DFT results

r²SCAN+rVV10 predicts that InHBr₂ (P6₃/mmc, hexagonal) has a formation energy of -0.47 eV/atom. hybrid DFT (HSE06) gives YZrSn (P4/nmm, tetragonal) a formation energy of -0.73 eV/atom. vdW-DF3-opt2 gives SrPdP (P6₃/mmc, hexagonal) a formation energy of -1.04 eV/atom. rVV10 predicts that CaMgTl₂I₆ (Pm, monoclinic) has a formation energy of -1.35 eV/atom. r²SCAN+SOC gives La2Au (Immm) a formation energy of -0.51 eV/atom. optB88-vdW gives SnPb₃SSe₃ (Pmm2, orthorhombic) (remark: doubtful: it includes the strain energy of another functional's geometry) a formation energy of -0.58 eV/atom. PET-OMat-S+D3(BJ) (machine-learned potential) predicts that K2PbSeTe (P21/m) has a formation energy of -0.82 eV/atom. MACE-MPA-0 (machine-learned potential) gives HfZrSnN (P-6m2) a formation energy of -1.10 eV/atom. DFT (r2SCAN) predicts that MoGa (Cmcm, orthorhombic) has a formation energy of 0.05 eV/atom. hybrid DFT (HSE06) gives FeCoSi2 (P4/mmm) a formation energy of -0.13 eV/atom. DFT (r2SCAN) predicts that K2AlTlTe4 (I-42m) has a formation energy of -0.81 eV/atom. hybrid DFT (HSE06) predicts that LaYS₂ (P4/mmm, tetragonal) has a formation energy of -2.23 eV/atom. WC predicts that KNa₂Au₃C₆ (C2/m, monoclinic) (remark: doubtful: it includes the strain energy of another functional's geometry) has a formation energy of 0.32 eV/atom. r²SCAN+D3(BJ) predicts that SiGe₃S₄Se₄ (P1, triclinic) has a formation energy of -0.45 eV/atom. As measured, PtSb2 (Pa-3) has a formation enthalpy of -161 kJ/mol (at 298 K, by direct synthesis calorimetry). hybrid DFT (HSE06) predicts that PtSb₂ (Fm3̄m, cubic) has a formation energy of -0.34 eV/atom. DFT (LDA) gives Ag₂CoAl₃ (P4/mmm, tetragonal) a formation energy of -0.28 eV/atom. r²SCAN+D3(BJ)-ATM gives Fr₂Li₃IBr₄ (Cm, monoclinic) a formation energy of -1.92 eV/atom. rev-vdW-DF2 gives Re₃S₅Te (Cm, monoclinic) a formation energy of -0.38 eV/atom. When SnS2 (hexagonal, P-3m1) is measured, the formation enthalpy is -153.6 kJ/mol (298.15 K). TM predicts that SnS₂ (I4̄2d, tetragonal) has a formation energy of -0.44 eV/atom. OFR2 predicts that BaSrSn2S4 (P2/m) has a formation energy of -1.31 eV/atom. PET-MAD-S 1.6 (machine-learned potential) gives MoNb₂TaC₄ (Pmmm, orthorhombic) a formation energy of -0.51 eV/atom. PET-OMat-S (machine-learned potential) predicts that Mg₃Rh₂Cu (Cmmm, orthorhombic) has a formation energy of -0.40 eV/atom. DFT (r2SCAN) gives Sr₂MgI₆ (C2/m, monoclinic) (remark: doubtful: it includes the strain energy of another functional's geometry) a formation energy of -1.84 eV/atom. PET-OMat-S (machine-learned potential) gives MgSnN₂ (R3m, rhombohedral) a formation energy of -0.29 eV/atom.